Calculated properties

Q: What does SevenNet-0 (machine-learned potential) give for the (010) facet of SrO2 (space group C2/c) (7.6 Å film)?
A: The surface energy σ is 0.87 J/m².

Q: What does LDA give for S substituting for As (site 3 of 8) in In5Al3As8 (space group R3m) (1 in 24) (remark: doubtful: it includes the strain energy of another functional's geometry)?
A: The substitution energy is 0.08 eV.

Task: estimate the r2SCAN result for a neutral In-on-Sb antisite in Ti4InSbN2 (space group P-6m2) (32-atom cell, from the pure elements).
Answer: defect formation enthalpy ΔHf -0.06 eV

Task: estimate the N12 result for Rb2KTaNb2O9 (space group P3m1).
Answer: total (electronic + ionic) dielectric constant 27.5

Q: What does WC give for the (11-20) facet of Pd2In3 (space group P-3m1) (9.1 Å film)?
A: The work function Φ is 4.42 eV.

Task: estimate the r2SCAN result for ZrNbFe2Co2 (space group Imm2) (remark: doubtful: it includes the strain energy of another functional's geometry).
Answer: formation energy referenced to the F-43m phases of ZrNbCo4 and ZrNbFe4 -2.252 meV per atom

Q: What does MS-PBEl give for Bi incorporated on the Sb sublattice (Bi_Sb) (site 2 of 2) in Ga4As3Sb (space group Cm) (1 in 6) (remark: doubtful: it includes the strain energy of another functional's geometry)?
A: The substitution energy is 0.52 eV.

Q: What does WC give for the (001) facet of BeP2 (space group C2/c) (7.5 Å film)?
A: The electron affinity χ is 3.88 eV.

Task: estimate the mBEEF result for tetragonal Fe2B.
Answer: electronic DOS in a window of about ±0.4 eV centered on the Fermi energy 0.483 states/eV per atom, spin polarization P close to the Fermi level -42.29 % and largest atomic spin magnetic moment 2.403 μB
As measured, it has an ordered moment of 1.9 μB (tetragonal CuAl2-type, for Fe).

Q: What does r2SCAN give for Zn5S2Te3 (space group I-4m2)?
A: The a-axis length is 4.142 Å and the unit-cell parameter c is 28.78 Å.

Task: estimate the PBEsol result for neutral antisite Ti on the Y sublattice (Ti_Y) in Mg6YTi (space group P4/mmm) (32-atom cell, from the pure elements).
Answer: defect formation enthalpy ΔHf 1.04 eV

Task: estimate the PBEsol result for a neutral Zr vacancy (V_Zr) in ZrTa3Nb4 (space group P4/mmm) (32-atom cell).
Answer: electronic DOS in a window of about ±0.4 eV centered on the Fermi energy 1.269 states/eV per atom

Task: estimate the HSE06 result for the (001) facet of inverse trirutile WV2O6 (8.6 Å film) (remark: doubtful).
Answer: calculated VBM–CBM gap 1.51 eV

Task: estimate the HSE06 result for a neutral Zn vacancy (V_Zn) (next to 2 S and 2 Se) in CdZn3S3Se (space group Pma2) (32-atom cell) (remark: doubtful: the run may have ended in a false, metastable or unconverged electronic or spin state).
Answer: calculated largest energy gap near the Fermi level 2.478 eV, total spin moment per cell 0.250 μB and largest atomic spin magnetic moment 0.039 μB

Task: estimate the PBEsol result for BaTaRhO6 (space group P312).
Answer: elastic modulus C13 61.93 GPa, elastic modulus C33 103.7 GPa, elastic modulus C44 31.62 GPa, largest atomic spin magnetic moment 0.937 μB and isotropic Poisson ratio (VRH) 0.339

Q: What does rVV10 give for HfI3 (space group P-31m)?
A: The calculated largest energy gap near the Fermi level is 0.511 eV and the calculated energy separation between the highest filled and lowest empty states is 0.000 eV.